When unstrained La2O3 (La2O3 type (D5_2), P-3m1) is measured, a = 3.93, c = 6.11 Å. When unstrained La2O3 (hexagonal, P-3m1) is measured, the density is 6.51 g/cm³ (X-ray). GGA-PBEsol predicts that hexagonal La2O3 (-1% biaxial strain in the (0001) plane) has a unit-cell parameter a of 3.866 Å, a unit-cell parameter c of 6.114 Å, a ρ of 6.838 g/cm³, an average nearest-neighbor distance of 2.403 Å, a minimum first-shell coordination distance d_min of La of 2.331 Å and a maximum first-shell bond length around lanthanum of 2.690 Å.
Measurements on unstrained Sr2GaTaO6 (I4/m) find a = 5.575, c = 7.895 Å (295 K, neutron powder diffraction). GGA-PBEsol gives Sr2GaTaO6 (I4/m, no. 87) (-2% uniaxial strain along [001]) a unit-cell parameter a of 5.588 Å, a unit-cell parameter c of 7.777 Å, a ρ of 7.138 g/cm³, an average nearest-neighbor distance of 2.089 Å, a minimum first-shell coordination distance d_min of O of 1.928 Å and a maximum first-shell bond length around oxygen of 1.996 Å.
PBE+U gives MnCu2O3 (Pmmn, no. 59) a unit-cell parameter a of 4.092 Å, a b of 9.659 Å and a unit-cell parameter c of 3.412 Å.
PBE+D3(BJ) gives PbSi4C7 (P-6, no. 174) (at 1 GPa) a unit-cell parameter a of 5.328 Å, a unit-cell parameter c of 6.394 Å, a ρ of 4.265 g/cm³, an average nearest-neighbor distance of 1.694 Å, a minimum first-shell coordination distance d_min of Pb of 2.178 Å and a maximum first-shell bond length around lead of 2.178 Å.
GGA-PBE gives VNbC2 (P-6m2, no. 187) (-1.5% biaxial strain in the (0001) plane) a unit-cell parameter a of 2.919 Å, a unit-cell parameter c of 5.560 Å, a ρ of 6.795 g/cm³, an average nearest-neighbor distance of 2.158 Å, a minimum first-shell coordination distance d_min of V of 2.130 Å and a maximum first-shell bond length around vanadium of 2.130 Å.
As measured, Cs2O (R-3m) has a = 4.256, c = 18.99 Å (anti-CdCl2 type, single crystal, single-crystal X-ray diffraction) and a density of 4.65 g/cm³ (hexagonal, 298 K). GGA-PBE predicts that Cs2O (R-3m, no. 166) has a unit-cell parameter a of 4.264 Å, a ρ of 3.976 g/cm³, an average nearest-neighbor distance of 2.893 Å, a minimum first-shell coordination distance d_min of O of 2.893 Å and a maximum first-shell bond length around oxygen of 2.893 Å.
Measurements on YPtBi (F-43m) find a = 6.65 Å (half-Heusler, powder X-ray diffraction). GGA-PBEsol predicts that YPtBi (F-43m, no. 216) has a unit-cell parameter a of 6.649 Å, a ρ of 11.14 g/cm³, an average nearest-neighbor distance of 2.879 Å, a minimum first-shell coordination distance d_min of Y of 2.879 Å and a maximum first-shell bond length around yttrium of 2.879 Å.
GGA-PBEsol predicts that Y3Hf3CoHg2 (Amm2, no. 38) (-2.4% uniaxial strain along [010]) has a unit-cell parameter a of 3.502 Å, a b of 13.89 Å, a unit-cell parameter c of 8.324 Å, a ρ of 10.35 g/cm³, an average nearest-neighbor distance of 2.812 Å and a minimum first-shell coordination distance d_min of Co of 2.499 Å.
GGA-PBE gives Ag4AlVO6 (F222) (+3% uniaxial strain along [010]) a unit-cell parameter a of 7.791 Å, a b of 8.471 Å, a unit-cell parameter c of 18.38 Å, a ρ of 6.631 g/cm³, an average nearest-neighbor distance of 1.985 Å and a minimum first-shell coordination distance d_min of V of 1.842 Å.
r²SCAN gives ordered Sr0.5Ca0.5Hf0.5Zr0.5O3 (F-43m, no. 216) a unit-cell parameter a of 8.221 Å, a ρ of 5.899 g/cm³, an average nearest-neighbor distance of 2.219 Å, a minimum first-shell coordination distance d_min of Hf of 2.044 Å and a maximum first-shell bond length around hafnium of 2.044 Å.
GGA-PBE predicts that WNb2C3 (P-3m1, no. 164) has a unit-cell parameter a of 3.145 Å, a unit-cell parameter c of 7.696 Å, a ρ of 10.22 g/cm³, an average nearest-neighbor distance of 2.212 Å, a minimum first-shell coordination distance d_min of W of 2.194 Å and a maximum first-shell bond length around tungsten of 2.194 Å.
r²SCAN predicts that W3Re (Immm, no. 71) has a unit-cell parameter a of 3.151 Å, a b of 4.461 Å, a unit-cell parameter c of 8.921 Å, a ρ of 19.54 g/cm³, an average nearest-neighbor distance of 2.718 Å and a minimum first-shell coordination distance d_min of W of 2.714 Å.
GGA-PBEsol predicts that MgCd2ZnS4 (P3m1) (-3.6% uniaxial strain along [11-20]) has a unit-cell parameter a of 4.013 Å, a unit-cell parameter c of 13.26 Å, a ρ of 4.086 g/cm³, an average nearest-neighbor distance of 2.410 Å, a minimum first-shell coordination distance d_min of Mg of 2.428 Å and a maximum first-shell bond length around magnesium of 2.438 Å.
GGA-PBEsol predicts that Bi3Sb2Te5 (R-3m) (at 6 GPa) has a unit-cell parameter a of 4.742 Å, a unit-cell parameter c of 42.73 Å, a ρ of 9.031 g/cm³, an average nearest-neighbor distance of 3.080 Å, a minimum first-shell coordination distance d_min of Sb of 3.052 Å and a maximum first-shell bond length around antimony of 3.070 Å.
In the lab, unstrained WSe2 (2H, P63/mmc) shows a = 3.286 Å. In the lab, unstrained WSe2 (hexagonal, P63/mmc) shows a density of 9.2 g/cm³ (298 K). PBE+D3(BJ) gives 2H-WSe2 (-2% biaxial strain in the (0001) plane) a unit-cell parameter a of 3.212 Å, a unit-cell parameter c of 12.88 Å, a ρ of 9.869 g/cm³, an average nearest-neighbor distance of 2.523 Å, a minimum first-shell coordination distance d_min of Se of 2.523 Å and a maximum first-shell bond length around selenium of 2.523 Å.
PBE+U predicts that La3Co5ZrO14 (P1) has a unit-cell parameter a of 5.220 Å, a b of 8.243 Å and a unit-cell parameter c of 8.250 Å.
PBE+U predicts that Ba4Cr3SnO12 (C2/m, no. 12) has a unit-cell parameter a of 9.847 Å, a b of 5.698 Å, a unit-cell parameter c of 9.851 Å and a β angle of the conventional unit cell of 109.3 deg.
DFT-LDA predicts that In2GaAlAs4 (R3m) has a unit-cell parameter a of 4.126 Å, a unit-cell parameter c of 40.46 Å, a ρ of 5.228 g/cm³, an average nearest-neighbor distance of 2.493 Å, a minimum first-shell coordination distance d_min of Al of 2.449 Å and a maximum first-shell bond length around aluminum of 2.493 Å.
GGA-PBE gives ordered Hf0.5Zr0.5GeO4 (P2, no. 3) a unit-cell parameter a of 5.467 Å, a b of 5.488 Å, a unit-cell parameter c of 5.717 Å, a ρ of 5.966 g/cm³, an average nearest-neighbor distance of 1.932 Å and a β angle of the conventional unit cell of 118.2 deg.
PBE+D3(BJ) predicts that NbMoS4 (P2/m, no. 10) (at 1 GPa) has a unit-cell parameter a of 5.665 Å, a b of 3.236 Å, a unit-cell parameter c of 5.601 Å, a ρ of 5.128 g/cm³, an average nearest-neighbor distance of 2.427 Å and an average distance from the Mo site to its 6 nearest neighbors of 2.421 Å.
GGA-PBEsol gives Ga2AlP2Sb (Imm2) (-2.25% biaxial strain in the (001) plane) a unit-cell parameter a of 3.920 Å, a b of 3.922 Å, a unit-cell parameter c of 17.38 Å, a ρ of 4.351 g/cm³, an average nearest-neighbor distance of 2.404 Å and a minimum first-shell coordination distance d_min of Ga of 2.369 Å.
GGA-PBEsol gives VCuI2F (C2/m, no. 12) a unit-cell parameter a of 7.926 Å, a b of 7.515 Å, a unit-cell parameter c of 7.682 Å, a ρ of 5.756 g/cm³, an average nearest-neighbor distance of 2.404 Å and a β angle of the conventional unit cell of 102.4 deg.
GGA-PBEsol gives ordered InGa0.5Al0.5O3 (R3, no. 146) (+3% uniaxial strain along [11-20]) a unit-cell parameter a of 5.207 Å, a unit-cell parameter c of 13.50 Å, a ρ of 6.510 g/cm³, an average nearest-neighbor distance of 1.962 Å, a minimum first-shell coordination distance d_min of O of 1.888 Å and a maximum first-shell bond length around oxygen of 2.305 Å.
r²SCAN predicts that Hf2Ti2VN5 (C2/m, no. 12) (+2% biaxial strain in the (001) plane) has a unit-cell parameter a of 10.41 Å, a b of 3.137 Å, a unit-cell parameter c of 7.462 Å, a ρ of 8.999 g/cm³, an average nearest-neighbor distance of 2.094 Å and a minimum first-shell coordination distance d_min of Hf of 2.117 Å.